First-principles data

## AlGaTaTi (Pmmm, no. 47)
vdW-DF-cx results
average volume per atom: 15.8 Å³ per atom

## PbSnSi₆ (P4̄2m, no. 111)
r²SCAN results
Voigt–Reuss–Hill shear modulus: 48.46 GPa
VRH Young's modulus: 119.4 GPa
C11: 121.2 GPa
C12: 51.44 GPa
C13: 49.51 GPa
C33: 125.0 GPa

## AlTi₄Ge (I422, no. 97)
PBEsol results
C33: 260.6 GPa
C44: 91.34 GPa
isotropic Poisson ratio (VRH): 0.268
polycrystalline longitudinal elastic wave velocity v_l: 6.622 km s⁻¹
v_t (polycrystal): 3.726 km s⁻¹
Debye temperature derived from elastic moduli: 488.3 K

## Ga3P2As (P63mc)
LDA results
average volume per atom: 20.4 Å³ per atom

## BN (F-43m)
ωB97X results
calculated min. direct gap: 15.87 eV
experiment: BN (hexagonal (layered), P63/mmc): smallest direct gap 6.42 eV (film, 300 K, photocurrent excitation spectroscopy)

## PbCd₃STe₃ (P3m1, no. 156)
r²SCAN results
D_calc: 5.681 g/cm³
⟨d_NN⟩: 2.767 Å
lattice parameter along the a axis: 4.518 Å
c-axis lattice parameter: 15.87 Å
average Pb-site bond length (4 nearest neighbors): 3.144 Å

## AuPd₂Zr (I4/mmm, no. 139)
PBEsol+DMFT results
calculated bandgap energy: 0.00 eV

## In₂AlGaSbAs₃ (Pmm2, no. 25)
HSE06 results
calculated min. direct gap: 0.827 eV
Voigt–Reuss–Hill shear modulus: 34.04 GPa
VRH Young's modulus: 85.98 GPa
isotropic Poisson ratio (VRH): 0.263
hardness (Vickers, empirical estimate): 5.140 GPa
polycrystalline longitudinal elastic wave velocity v_l: 4.527 km s⁻¹

## ordered AlSb₀.₇₅As₀.₂₅ (R3̄m, no. 166)
r²SCAN results
average volume per atom: 22.1 Å³ per atom

## Zn₂MgRbKSe₄ (Cm, no. 8)
DD-RSH-CAM+SOC results
calculated bandgap energy: 3.58 eV

## Y₂LaNC₂ (P3̄m1, no. 164), +2% biaxial strain parallel to (0001), zero out-of-plane strain
PET-OMAD-S (machine-learned potential) results
remark: without LO-TO splitting
maximum zone-center phonon frequency (no LO-TO splitting): 505 cm⁻¹

## GaIr₃ (Cmmm, no. 65)
PET-MAD-S 1.6 (machine-learned potential) results
enthalpy of formation: -0.13 eV atom⁻¹